Calculated properties

orthorhombic PbHfO3 in Amm2, orthorhombic, (100)-plane biaxial strain: +2.4%, cell clamped out of plane by PBEsol → computed minimum direct band gap 2.917 eV; vs expt.: unstrained PbHfO3 (perovskite, Pbam): band gap = 3.4 eV (optical measurement)
rhombohedral InBAs2 in R3m, rhombohedral by PBEsol → D(E) averaged from about 0.2 eV below to about 0.2 eV above E_F 0.134 states/eV per atom
Cd3PAs in Cmme by MACE-MPA-0 (machine-learned potential) (remark: without LO-TO splitting) → highest-frequency Γ mode without LO–TO splitting 244 cm-1
hcp Ru in P6_3/mmc, hexagonal by GFN1-xTB (tight binding) (remark: without LO-TO splitting) → highest-frequency Γ mode without LO–TO splitting 201 cm-1
In3Al3AsSb5 in Pm by PET-OMAD-S (machine-learned potential) → G_VRH 22.69 GPa, Young's modulus (Voigt–Reuss–Hill average) 58.68 GPa
Ag2O3 in Fdd2, +2.4% uniaxial strain along [001] by HSE06@PBE → computed electronic band gap 1.69 eV
trigonal CdIn2SnO6 in P-3m1, trigonal by r²SCAN+D3(BJ) → V/N 13.3 A^3/atom
monoclinic ordered AlSe0.625S0.375 in Pm, monoclinic, (001) biaxial strain, ε = +2.4% by PBE+D3 → computed minimum direct band gap 1.020 eV
hexagonal ZnPb3 in P6_3/mmc, hexagonal by PBEsol → V/N 26.8 A^3/atom
NiAg in P-6m2 by EAM (force field) → lowest zone-center optical phonon frequency (negative if imaginary) 94.99 cm-1
cubic CoMn in Pm-3m, cubic by PBEsol → ρ 8.531 g cm⁻³, mean nearest-neighbour distance 2.433 Å, unit-cell edge length a 2.809 Å, mean distance d_avg of the 8 nearest atoms from the Mn site 2.433 Å
cubic RbTl2Bi in Fm-3m, cubic, (001) biaxial strain, ε = +1.6% by LDA → D(E) averaged from about 0.2 eV below to about 0.2 eV above E_F 0.216 states/eV per atom, mean Fermi speed 6.974 10⁵ m/s, strain energy 1.158 meV per atom, mean in-plane stress (negative in compression) 0.429 GPa